DFT results

Compound; Space group; Case; experiment; Method; Calculated electronic band gap [eV]
SnPb4C3Ge2; P3m1, trigonal; -; -; PW91; 0.0
Cd2PI; P3m1, trigonal; under biaxial strain of -2.4% in the (0001) plane; -; DFT-HSE06; 0.6
InGa2BN4; Pm, monoclinic; -; -; HSE06@PBE; 2.3
diniobium pentoxide (Nb2O5); Pmmn, orthorhombic; under biaxial strain of -3% in the (010) plane; unstrained Nb2O5 (phase not stated): band gap 3.4 eV (approximate); DFT-PBEsol; 1.9
KTaO2S; P4/mmm; at 20 GPa; -; DFT-HSE06; 1.2
ordered CsI0.5Br0.5; Fm-3m, cubic; under biaxial strain of +1.6% in the (001) plane; -; PBEsol0; 5.7
TaNb2WSi4; R3m, rhombohedral; -; -; DFT-PBE; 0.0
Se2S; C2, monoclinic; under biaxial strain of -3% in the (001) plane; -; HSE06@PBE; 1.3
Zr2Rh; I4/mcm, tetragonal; biaxially strained by -2.25% in the (001) plane, cell otherwise fixed; unstrained Zr2Rh (I4/mcm): band gap 0 eV (a metal, no gap); PBEsol+SOC; 0.0
Hf2NbN3; Cmmm; -; -; DFT-PBEsol; 0.0
Fe7Pt; Im-3m, cubic; keeping the Fe7Co lattice; -; LAK; 0.0
La2MnCoSi2; P-4m2, tetragonal; -; -; DFT-PBE; 0.0
zinc-blende carborundum; -; -; band gap 2.3 eV (β (cubic, 3C)); GW (G0W0 from PBE); 2.2
BN; P-6m2; -; optical gap 6.04 eV (deep-UV cryogenic micro-photoluminescence of the exciton); GW (G0W0 from PBE); 6.0
AgAuCo2In8; P422; -; -; DFT-PBE; 0.0
GeSb2Se4; R3m; -; -; DFT (LDA); 0.2